DFT results

| Crystal | Symmetry | Case | experiment | Method | Remark | Volume [Å³/atom] |
|---|---|---|---|---|---|---|
| Hf2Al | P-62m, hexagonal | - | - | HSE | - | 20.5 |
| CuAl | Pm-3m, cubic | - | CuAl (C2/m): volume = 14.03 Å³/atom (diffraction) | HSE | - | 13.3 |
| CaSnTe2 | C2/m, monoclinic | - | - | r2SCAN-L | - | 32.5 |
| TlSbF6 | R-3 | - | - | GGA-PBEsol | doubtful: two programs disagree under PBEsol | 16.6 |
| Na2PdPtP2S8 | Fmmm, orthorhombic | - | - | r2SCAN+D3(BJ)-ATM | - | 23.0 |
| MgZn2O3 | I-4m2, tetragonal | pressurized to 15 GPa | - | rigid-ion Morse (force field) | - | 10.8 |
| MnP-type NiSi | Pnma, orthorhombic | uniaxial [001] strain of -2% | unstrained NiSi (Pnma): volume = 12.10 Å³/atom (diffraction) | r2SCAN+rVV10 | - | 11.7 |
| WRh2Al | P4/mmm, tetragonal | - | - | TM | - | 13.9 |
| BiSb3O8 | C2 | - | - | GGA-PBEsol | - | 12.9 |
| NaLiMgSe2 | P3m1, trigonal | - | - | r²SCAN | - | 22.2 |
| CuAsTe | Pnma, orthorhombic | - | - | LDA | - | 23.9 |
| HfMoS3Te | P3m1, trigonal | pressurized to 4 GPa | - | rVV10 | - | 20.4 |